formula & space group & case & functional & remark & result & lab value \\
\hline
LaSO & Cmce & - & PBEsol & - & a-axis length 13.15 angstrom; unit-cell parameter b 5.868 angstrom; unit-cell parameter c 5.863 angstrom; crystal density 5.491 g/cm^3; average nearest-neighbor distance ⟨d$_{NN}$⟩ 2.280 angstrom; average distance from S to the nearest atom 2.103 angstrom & a = 13.215, b = 5.943, c = 5.938 Å (diffraction, on the paper's own axes) \\
LaIr2Ga2 & I4/mmm & neutral Ga vacancy, 25-atom cell, from the pure elements & HSE06 & doubtful: it includes the strain energy of another functional's geometry & E$_{f}$ 3.30 eV & - \\
SnGaBaH(11$\bar{2}$0) surface & P3m1, #156 & thickness t = 9.0 Å & HISS+SOC & - & conduction band minimum below the vacuum level 3.21 eV & - \\
NpOS & P4/nmm & - & PBEsol+SOC & - & maximum spin magnetic moment on a single atom 2.765 μ_B; largest single-atom μ$_{orb}$ (magnitude) 2.925 μ_B & - \\
β-silver gallate(1 0 0) surface & - & thickness t = 13.6 Å & r2SCAN+rVV10 & - & computed smallest direct gap 0.630 eV & bulk AgGaO2 (Pna21): band gap 2.2 eV (powder) \\
Sn$_{2}$HfS$_{3}$Se$_{3}$ & R3, #146 & atomically thin sheet, 2L & optPBE-vdW & doubtful & ionisation energy 6.09 eV & - \\
W$_{2}$N$_{3}$ (ditungsten trinitride) & Cm, #8 & Sn atom occupying a W lattice site (site 1 of 3), 1/12 substitution & r2SCAN+rVV10 & - & substitution energy 7.60 eV & - \\
ordered Sn$_{0.4}$Ge$_{0.6}$ & I4$_{1}$, #80 & neutral Ge self-interstitial, 30-site supercell & optB88-vdW & - & electronic density of states near the Fermi level (within about 0.4 eV) 0.189 states/eV per atom & - \\
ZnCo$_{4}$Ti$_{3}$ & R$\bar{3}$m, #166 & Nb atom occupying a Ti lattice site (14-fold site), 1/12 substitution & r2SCAN+rVV10 & doubtful: it includes the strain energy of another functional's geometry & substitution energy 0.63 eV & - \\
Sn$_{2}$FeSr$_{3}$O$_{9}$ & P$\bar{3}$m1, #164 & - & HISS & - & mean atomic volume 12.5 Å3/atom & - \\
Fe$_{5}$Sb$_{4}$(1 1 0) surface & I4/m, #87 & thickness t = 6.5 Å & PBEsol+DMFT & - & computed energy band gap 0.00 eV & - \\
Sn$_{4}$Au$_{2}$Ni(1 1 0) surface & C2/m, #12 & thickness t = 7.7 Å & HSE12s & - & work function 4.36 eV & - \\
gupeiite (triiron silicide) & - & - & PBEsol & - & electronic density of states near the Fermi level (within about 0.4 eV) 0.927 states/eV per atom; spin polarisation near the Fermi level 18.10 %; maximum spin magnetic moment on a single atom 2.441 μ_B; MAE per atom (> 0 for easy axis) 0.000 meV atom⁻¹; uniaxial magnetocrystalline anisotropy constant K$_{u}$ (positive for easy axis) 0.000 MJ/m³; orbital moment of the most magnetic element 0.026 μ_B & ordered moment 2.3 μB (DO3, for Fe, B site, neutron diffraction), magnetic anisotropy constant 0.0108 MJ/m³ (D0_3 (AlFe3 type), 0 K) \\
IrNb(0 0 1) surface & Pmma, #51 & thickness t = 4.8 Å & PET-OMAD-S (machine-learned potential) & - & γ$_{surf}$ 2.21 J/m2 & - \\
Al$_{2}$Ga$_{2}$InN$_{5}$(1 1 0) surface & I4mm, #107 & thickness t = 8.6 Å & PBEsol & - & ionisation energy 4.46 eV & - \\
BiScMg$_{2}$O$_{6}$ & R3, #146 & Hf atom occupying a Sc lattice site, 1/7 substitution & HSE06 & doubtful: it includes the strain energy of another functional's geometry & substitution energy 0.30 eV & - \\
PtTi$_{2}$ & - & thin film exposing the (100) face, roughly 8 Å in thickness, outermost Pt sites occupied by Cu & HISS & - & work function 3.36 eV & - \\
MgB4 & Pnma & (001) surface, 7.4 Å film & HSE12s & - & computed energy band gap 0.18 eV & - \\
PtLaGe$_{3}$(1 1 0) surface & P2/m, #10 & thickness t = 12.0 Å & r2SCAN & - & average nearest-neighbor distance ⟨d$_{NN}$⟩ 2.580 angstrom; extent of the slab's atomic coordinates along the surface normal 10.90 angstrom; shortest interatomic distance 2.408 angstrom & - \\
TiSn3NbS10 & P3m1 & neutral S vacancy (site 7 of 10), 45-atom cell & r2SCAN & - & electronic density of states near the Fermi level (within about 0.4 eV) 0.191 states/eV per atom & - \\
Pt$_{7}$HfCa$_{2}$P$_{3}$ & I$\bar{4}$m2, #119 & - & PBEsol & - & electronic density of states near the Fermi level (within about 0.4 eV) 0.334 states/eV per atom & - \\
Ba2CN2I2 & C2/m & - & PBEsol & - & bulk modulus B$_{0}$ 30 GPa & - \\
Pb$_{2}$CsF$_{5}$ & I4/mmm, #139 & - & r2SCAN+rVV10 & - & computed smallest direct gap 4.072 eV & - \\
Co2NiAl5 & I4mm & (100) surface, 5.9 Å film & r2SCAN & - & average nearest-neighbor distance ⟨d$_{NN}$⟩ 2.424 angstrom; extent of the slab's atomic coordinates along the surface normal 4.663 angstrom; shortest interatomic distance 2.342 angstrom & - \\
γ-manganese(IV) oxide & C2/m, #12 & - & HISS & not the ground state & net magnetic moment μ 1.00 μB/atom & - \\
FePtNi2 & I4/mmm & - & HSE06 & - & net magnetic moment μ 1.34 μB/atom & - \\
ZrPdIn5 & P4/mmm & Ni substituting for Pd, 16.7% Ni & HSE12s & - & electronic density of states near the Fermi level (within about 0.4 eV) 0.406 states/eV per atom & - \\
Cs2SrCdAs2 & P-4m2 & neutral Ar interstitial, 48-atom cell, from the pure elements & HSE06 & - & E$_{f}$ 1.15 eV & - \\
Al$_{3}$AgAs$_{2}$Te$_{2}$ & P$\bar{4}$m2, #115 & S atom occupying a Te lattice site, 1/8 substitution & evGW@r2SCAN & - & computed largest spacing between adjacent energy levels near the Fermi level 1.553 eV; computed E$_{gap}$ (HOMO-LUMO) 1.553 eV & - \\
Mg3PdAl3Ge2 & P-62m & - & PET-OMat-S (machine-learned potential) & - & ΔE$_{f}$ -0.35 eV per atom & - \\
Sc$_{4}$P$_{3}$Se & Pm$\bar{3}$m, #221 & - & HSE06 & - & ΔE$_{f}$ -1.77 eV per atom & - \\
Mo$_{2}$WCr$_{3}$C$_{6}$ & P3m1, #156 & - & HSE06 & - & electronic density of states near the Fermi level (within about 0.4 eV) 0.185 states/eV per atom; arithmetic mean of the Voigt and Reuss shear moduli 272.1 GPa; VRH Young's modulus 662.8 GPa; elastic tensor component C$_{11}$ 683.2 GPa; elastic tensor component C$_{12}$ 239.1 GPa; elastic tensor component C$_{13}$ 190.5 GPa & - \\